Simulation summary

With PBEsol, we obtain for Au in I4/mmm an elastic constant C44 of 44.41 GPa.
Calculations on Zr7Nb2 in P-6m2 with PET-MAD-S 1.6 (machine-learned potential) yield an elastic constant C44 of 24.78 GPa.
With PET-OMat-S (machine-learned potential), we obtain for Sn3Si7 in R3m an elastic constant C44 of 37.42 GPa, a ν (Hill average) of 0.234, a Vickers hardness HV from an empirical formula of 6.157 GPa, a longitudinal sound velocity vl (polycrystalline) of 5.626 km s⁻¹, a polycrystalline transverse sound velocity of 3.313 km s⁻¹ and a Debye temperature from elastic constants of 375.3 K.
Calculations on Sb2Te3 in R-3m with vdW-DF-cx yield an elastic constant C44 of 41.80 GPa and a ν (Hill average) of 0.255.
With MACE-MPA-0 (machine-learned potential), we obtain for HgMgS2 in P3m1 an elastic constant C44 of 11.64 GPa.
With PET-OMat-S (machine-learned potential), we obtain for Ti2TaAlC2 in P6_3/mmc an elastic constant C44 of 121.3 GPa.
With PET-OMat-S (machine-learned potential), we obtain for RuNiCo2 in P4/mmm an elastic constant C44 of 140.8 GPa, a ν (Hill average) of 0.260, a longitudinal sound velocity vl (polycrystalline) of 5.583 km s⁻¹, a polycrystalline transverse sound velocity of 3.181 km s⁻¹ and a Debye temperature from elastic constants of 463.4 K.
Calculations on Ta3Nb2VN6 in P3 with MACE-MPA-0 (machine-learned potential) yield an elastic constant C44 of 74.08 GPa, a ν (Hill average) of 0.357, a longitudinal sound velocity vl (polycrystalline) of 5.827 km s⁻¹, a polycrystalline transverse sound velocity of 2.749 km s⁻¹ and a Debye temperature from elastic constants of 414.1 K.
Calculations on Y2Sc4GaN7 in R3m with PET-OMat-S (machine-learned potential) yield an elastic constant C44 of 86.92 GPa, a ν (Hill average) of 0.273, a longitudinal sound velocity vl (polycrystalline) of 7.763 km s⁻¹, a polycrystalline transverse sound velocity of 4.338 km s⁻¹ and a Debye temperature from elastic constants of 625.0 K.
Calculations on Zn2Cd2Se3Te in P3m1 with SevenNet-0 (machine-learned potential) yield an elastic constant C44 of 12.01 GPa, a ν (Hill average) of 0.357, a longitudinal sound velocity vl (polycrystalline) of 3.474 km s⁻¹, a polycrystalline transverse sound velocity of 1.637 km s⁻¹ and a Debye temperature from elastic constants of 180.2 K.
With LDA, we obtain for In2GaPAs2 in I-4m2 (remark: doubtful) an elastic constant C44 of 44.26 GPa, a ν (Hill average) of 0.279, a Vickers hardness HV from an empirical formula of 5.072 GPa, a longitudinal sound velocity vl (polycrystalline) of 4.529 km s⁻¹, a polycrystalline transverse sound velocity of 2.507 km s⁻¹ and a Debye temperature from elastic constants of 284.9 K.
With PET-OMat-S (machine-learned potential), we obtain for TaNbC2 in R-3m an elastic constant C44 of 206.1 GPa, a ν (Hill average) of 0.260, a longitudinal sound velocity vl (polycrystalline) of 6.959 km s⁻¹, a polycrystalline transverse sound velocity of 3.965 km s⁻¹ and a Debye temperature from elastic constants of 584.1 K.
Calculations on MgGeN2 in P3m1 with PET-OMat-S (machine-learned potential) yield an elastic constant C44 of 57.48 GPa, a ν (Hill average) of 0.261, a longitudinal sound velocity vl (polycrystalline) of 7.244 km s⁻¹, a polycrystalline transverse sound velocity of 4.123 km s⁻¹ and a Debye temperature from elastic constants of 590.5 K.
With PBE, we obtain for rocksalt HfN in Fm-3m an elastic constant C44 of 118.2 GPa, a ν (Hill average) of 0.257, a longitudinal sound velocity vl (polycrystalline) of 5.958 km s⁻¹, a polycrystalline transverse sound velocity of 3.408 km s⁻¹ and a Debye temperature from elastic constants of 495.6 K. Experimentally, it has a C44 of 150 GPa (295 K, neutron scattering), a Poisson's ratio of 0.25 (cubic) and a Debye temperature of 421 K (calorimetric).
With PET-OMat-S (machine-learned potential), we obtain for BaAg3Ga4 in P4/mmm an elastic constant C44 of 11.99 GPa, a ν (Hill average) of 0.369, a longitudinal sound velocity vl (polycrystalline) of 3.208 km s⁻¹, a polycrystalline transverse sound velocity of 1.462 km s⁻¹ and a Debye temperature from elastic constants of 172.9 K.
Calculations on HfZrTaN3 in P-3m1 with PET-OMat-S (machine-learned potential) yield an elastic constant C44 of 169.2 GPa, a ν (Hill average) of 0.313, a longitudinal sound velocity vl (polycrystalline) of 5.960 km s⁻¹, a polycrystalline transverse sound velocity of 3.111 km s⁻¹ and a Debye temperature from elastic constants of 459.1 K.
Calculations on MnCoPt3Ni3 in P-4m2 with PET-OMat-S (machine-learned potential) yield an elastic constant C44 of 104.8 GPa, a ν (Hill average) of 0.300, a longitudinal sound velocity vl (polycrystalline) of 4.563 km s⁻¹, a polycrystalline transverse sound velocity of 2.439 km s⁻¹ and a Debye temperature from elastic constants of 344.1 K.
With MACE-MPA-0+D3(BJ) (machine-learned potential), we obtain for ScInGa2O6 in R3 an elastic constant C44 of 68.53 GPa, a ν (Hill average) of 0.309, a longitudinal sound velocity vl (polycrystalline) of 6.691 km s⁻¹, a polycrystalline transverse sound velocity of 3.518 km s⁻¹ and a Debye temperature from elastic constants of 526.9 K.
Calculations on Pb2TiSnO6 in Fm-3m with PBEsol yield an elastic constant C44 of 68.23 GPa.
Calculations on La2RuAlO6 in P4/mmm with MACE-MPA-0 (machine-learned potential) yield an elastic constant C44 of 56.37 GPa, a ν (Hill average) of 0.342, a longitudinal sound velocity vl (polycrystalline) of 6.422 km s⁻¹, a polycrystalline transverse sound velocity of 3.147 km s⁻¹ and a Debye temperature from elastic constants of 461.2 K.
With GFN1-xTB (tight binding), we obtain for InP in R-3m an elastic constant C44 of 18.24 GPa.
Calculations on RuCuAl4 in P4/mmm with PET-OMAD-S (machine-learned potential) yield an elastic constant C44 of 51.41 GPa.
With SevenNet-l3i5+D3(BJ) (machine-learned potential), we obtain for Cu2InAlO4 in P-3m1 an elastic constant C44 of 25.17 GPa.
Calculations on IrNi in P4/mmm (in the CoNi lattice) with r2SCAN yield an elastic constant C44 of 276.3 GPa, a maximum local spin moment of 0.000 Bohr magnetons, a ν (Hill average) of 0.333, a longitudinal sound velocity vl (polycrystalline) of 6.890 km s⁻¹, a polycrystalline transverse sound velocity of 3.448 km s⁻¹ and a Debye temperature from elastic constants of 523.8 K.
Calculations on Hf2Ti2C3N in R3m with PET-OMAD-S (machine-learned potential) yield an elastic constant C44 of 189.4 GPa, a ν (Hill average) of 0.205, a longitudinal sound velocity vl (polycrystalline) of 7.029 km s⁻¹, a polycrystalline transverse sound velocity of 4.283 km s⁻¹ and a Debye temperature from elastic constants of 634.8 K.
Calculations on TiSiO4 in P-421m with SevenNet-0 (machine-learned potential) yield an elastic constant C44 of 131.6 GPa, a ν (Hill average) of 0.269, a longitudinal sound velocity vl (polycrystalline) of 10.06 km s⁻¹, a polycrystalline transverse sound velocity of 5.657 km s⁻¹ and a Debye temperature from elastic constants of 890.6 K.
With LDA, we obtain for 2H-GaSb an elastic constant C44 of 26.69 GPa, a ν (Hill average) of 0.250, a Vickers hardness HV from an empirical formula of 5.060 GPa, a longitudinal sound velocity vl (polycrystalline) of 4.189 km s⁻¹, a polycrystalline transverse sound velocity of 2.419 km s⁻¹ and a Debye temperature from elastic constants of 264.0 K. In the lab, GaSb (F-43m) shows a Knoop hardness of 4.5 GPa, a longitudinal speed of sound of 4.26 km/s (298 K) and a transverse speed of sound of 2.52 km/s. In the lab, GaSb (sphalerite, F-43m) shows a Poisson's ratio of 0.3. In the lab, GaSb (zincblende, F-43m) shows a Debye temperature of 266.1 K (from elastic constants, referred to 0 K).
Calculations on HfWC in P3m1 with PET-OMat-S (machine-learned potential) yield an elastic constant C44 of 91.58 GPa, a ν (Hill average) of 0.296, a longitudinal sound velocity vl (polycrystalline) of 4.940 km s⁻¹, a polycrystalline transverse sound velocity of 2.658 km s⁻¹ and a Debye temperature from elastic constants of 365.3 K.
Calculations on Cd2SSe in P3m1 with PET-OMat-S (machine-learned potential) yield an elastic constant C44 of 14.25 GPa, a ν (Hill average) of 0.351, a longitudinal sound velocity vl (polycrystalline) of 3.749 km s⁻¹, a polycrystalline transverse sound velocity of 1.795 km s⁻¹ and a Debye temperature from elastic constants of 197.9 K.
Calculations on InAlBi2 in R-3m with MACE-MPA-0 (machine-learned potential) yield an elastic constant C44 of 25.31 GPa, a ν (Hill average) of 0.375, a longitudinal sound velocity vl (polycrystalline) of 2.680 km s⁻¹, a polycrystalline transverse sound velocity of 1.200 km s⁻¹ and a Debye temperature from elastic constants of 131.2 K.
Calculations on CuBSe2 in P3m1 with PET-OMAD-S (machine-learned potential) yield an elastic constant C44 of 39.77 GPa, a ν (Hill average) of 0.374, a longitudinal sound velocity vl (polycrystalline) of 4.566 km s⁻¹, a polycrystalline transverse sound velocity of 2.049 km s⁻¹ and a Debye temperature from elastic constants of 266.9 K.
With PET-OMat-S (machine-learned potential), we obtain for In6AlP5As2 in R3m an elastic constant C44 of 26.82 GPa, a ν (Hill average) of 0.275, a Vickers hardness HV from an empirical formula of 4.594 GPa, a longitudinal sound velocity vl (polycrystalline) of 4.629 km s⁻¹, a polycrystalline transverse sound velocity of 2.579 km s⁻¹ and a Debye temperature from elastic constants of 286.9 K.